Calculated properties

CuSbTe$_{2}$ (Pnma, no. 62), temperature: 300, bands: hse06, carriers: holes, doping: 19; strained cells' stresses (r2SCAN); longitudinal modulus, as AMSET was given it 63 GPa
GaH$_{2}$SbTi$_{6}$ (I4/mmm, no. 139); r2SCAN; volume 13.8 Å³ per atom
MnTiGeO5 (Pnma); r2SCAN+U; lowest optical vibration at Γ 72 cm⁻¹
MgZnF4 (Cmmm), temperature: 300, mass of: Zn, mass: 24.3; Boltzmann equation in r2SCAN, with Zn's mass set to 24.3; share of the lattice thermal conductivity that is tunnelling between modes at 300 K by the Boltzmann equation in r2SCAN, with one element's mass changed 4.00 %; share of the heat-carrying phonons' scattering that is by four-phonon collisions at 300 K by the Boltzmann equation in r2SCAN, with one element's mass changed 10.0 %; free path beyond which half of the heat is carried at 300 K by the Boltzmann equation in r2SCAN, with one element's mass changed 11.4 nm; lattice thermal conductivity along a at 300 K by the Boltzmann equation in r2SCAN, with one element's mass changed 12.18 W/(m K); lattice thermal conductivity along b at 300 K by the Boltzmann equation in r2SCAN, with one element's mass changed 11.63 W/(m K); lattice thermal conductivity along c at 300 K by the Boltzmann equation in r2SCAN, with one element's mass changed 18.96 W/(m K)
B$_{2}$NaO$_{2}$Sc$_{2}$ (R-3m, no. 166); r2SCAN; shear modulus 109 GPa; Young's modulus 260 GPa
MnPdTe (Pnma); r2SCAN; volume 20.2 Å³ per atom
ordered Na$_{2}$ZnSn$_{0.5}$Ge$_{0.5}$S$_{4}$ (P1, no. 1); r2SCAN+rVV10; volume 22.5 Å³ per atom
ordered Mg$_{0.4}$Cd$_{0.2}$Zn$_{0.4}$S (I-4m2, no. 119); r2SCAN; lattice thermal conductivity in its best direction at 300 K by the Boltzmann equation in r2SCAN 10.74 W/(m K)
HfO$_{4}$Pb (Cmmm, no. 65), temperature: 300, grain: 20; Boltzmann equation in PET-MAD, on a structure that the potential relaxed and DFT didn't; mean lattice thermal conductivity at 300 K by the Boltzmann equation in a learned potential 19.35 W/(m K); lattice thermal conductivity in its best direction at 300 K by the Boltzmann equation in a learned potential 24.72 W/(m K); lattice thermal conductivity in its worst direction at 300 K by the Boltzmann equation in a learned potential 15.26 W/(m K); ratio of the best direction's lattice thermal conductivity to the worst's at 300 K by the Boltzmann equation in a learned potential 1.62; mean lattice thermal conductivity with one isotope of each element at 300 K by the Boltzmann equation in a learned potential 19.43 W/(m K); mean width of the phonons, as a share of their frequency, at 300 K by the Boltzmann equation in a learned potential 1.60 %
GaGeLi$_{2}$NO$_{3}$ (P2$_{1}$, no. 4); HSE06; computed least direct gap 4.70 eV; density 4.17 g/cm³; energy above competing phases 8 meV/atom
AsPPt (P2$_{1}$3, no. 198), temperature: 600, bands: hse06, doping: 21; Boltzmann transport with scattering in proportion to the density of states (r2SCAN's bands fitted to HSE06's, with spin-orbit coupling); Seebeck coefficient with 10²¹ electrons per cm³ at 600 K, with scattering in proportion to the density of states 32 μV/K; Seebeck coefficient with 10²¹ holes per cm³ at 600 K, with scattering in proportion to the density of states 26 μV/K
Mo4P3Te2 (R3m); r2SCAN+D4; volume 17.8 Å³ per atom
rocksalt InTe, spin-orbit: if heavy; Eliashberg theory (on r2SCAN's linear response, with PBEsol's spin-orbit correction); superconducting temperature by isotropic Eliashberg theory in r2SCAN, with any correction for spin-orbit coupling 3.3 K; superconducting temperature by anisotropic Eliashberg theory in r2SCAN, with any correction for spin-orbit coupling 3.3 K; electron-phonon coupling λ 0.78; logarithmic mean energy of the phonons that couple 8.2 meV; Sommerfeld coefficient γ in r2SCAN, with any correction for spin-orbit coupling 3.71 mJ/(mol K²); London penetration depth without defects in r2SCAN, with any correction for spin-orbit coupling 40 nm [experimental value: electron–phonon coupling constant = 0.78 (polycrystal, by McMillan's formula, McMillan equation from Tc and calorimetric Debye temperature)]
Cu$_{2}$O$_{11}$Ta$_{4}$ (C2/c, no. 15); PBEsol; energy of formation -2.42 eV per atom
CClY (C2/m, no. 12); r2SCAN; energy of formation -1.49 eV per atom
AlAs$_{2}$NaSi$_{3}$ (R3m, no. 160); r2SCAN; density 3.07 g/cm³; energy above competing phases 53 meV/atom; cohesive energy 3.78 eV/atom